Calculated properties

Calculations on Cs3H2F [Cmcm, no. 63] with r2SCAN meta-GGA yield a volume of 30 Å³ per atom.
With r2SCAN meta-GGA, we obtain for Sc8Ru6CoRh [Cmmm, no. 65] (under uniaxial strain of +1.5% in the [010] direction) a volume of 16 Å³ per atom.
Calculations on Pt4CoCu5 [C2/m, no. 12] with SevenNet-l3i5 (machine-learned potential) yield a volume of 13 Å³ per atom.
With r2SCAN meta-GGA, we obtain for Na2CdSiSeS3 [Cm] a volume of 22 Å³ per atom.
Calculations on YLuLa2O6 [P-3m1, no. 164] with GGA-PBEsol yield a volume of 16 Å³ per atom.
Calculations on Ta4CoCu3Al4 [Amm2] with GGA-PBEsol yield a volume of 14 Å³ per atom.
With r2SCAN meta-GGA, we obtain for Fe8Al3 [R-3m, no. 166] (NM calculation) a volume of 11 Å³ per atom.
Experimentally, CO2 (Pa-3) at ambient pressure has a volume of 14.82 Å³/atom (150 K, diffraction). Calculations on CO2 [P4_2/mnm, no. 136] (P = 3 GPa) with HSE06+D3 yield a volume of 12 Å³ per atom.
With MEAM (force field), we obtain for Fe2CoMn3 [P2/m, no. 10] ((010) in-plane biaxial strain of -0.5%) a volume of 12 Å³ per atom.
In experiments on C8H6N2S6 (P21/c), the volume is 13.60 Å³/atom (150 K, diffraction). Calculations on C8H6N2S6 [P2_1/c, no. 14] with PET-OMat-S+D3(BJ) (machine-learned potential) yield a volume of 13 Å³ per atom.
Calculations on MnH2 [I4/mmm, no. 139] (P = 5 GPa) with SevenNet-l3i5 (machine-learned potential) (remark: not the ground state) yield a volume of 6 Å³ per atom.
With r2SCAN meta-GGA, we obtain for CrMn3Ni2 [Amm2] (at 12 GPa) a volume of 10 Å³ per atom.
With r2SCAN meta-GGA, we obtain for Cr5NiSe8 [P2/m, no. 10] a volume of 20 Å³ per atom.
With HSE06 hybrid DFT, we obtain for Rb2SrSn2S4 [C2/m] a volume of 31 Å³ per atom.
With r2SCAN meta-GGA, we obtain for NbVO5 [P4/nmm] a volume of 13 Å³ per atom.
With r2SCAN meta-GGA, we obtain for Sc2HfZr3Zn6 [I4mm] (-1% biaxial strain in the (001) plane) a volume of 18 Å³ per atom.
With GGA-PBEsol, we obtain for CsAuSe2 [P4/mbm, no. 127] (P = 2 GPa) a volume of 29 Å³ per atom.
Calculations on AgCu2Sn4 [C2/m, no. 12] with HSE06 hybrid DFT yield a volume of 21 Å³ per atom.
Calculations on InGa3Tl4Se8 [P3m1] (+0.5% biaxial strain in the (0001) plane) with r²SCAN+D3(BJ) yield a volume of 28 Å³ per atom.
Calculations on Cu2ZnTiS2Se2 [P1, no. 1] with PET-OMat-S (machine-learned potential) yield a volume of 21 Å³ per atom.
With EAM (force field), we obtain for PtCo4Ni3 [Pmm2, no. 25] ((010) in-plane biaxial strain of +1%) a volume of 11 Å³ per atom.
With PET-OMat-S (machine-learned potential), we obtain for PtCuAl6 [P4/mmm, no. 123] (P = 12 GPa) a volume of 14 Å³ per atom.
Calculations on NiAu3In [I4mm, no. 107] (P = 20 GPa) with r2SCAN meta-GGA yield a volume of 15 Å³ per atom.
Calculations on Mg6RuS6O2 [I4/mmm, no. 139] with PET-OMat-S (machine-learned potential) yield a volume of 17 Å³ per atom.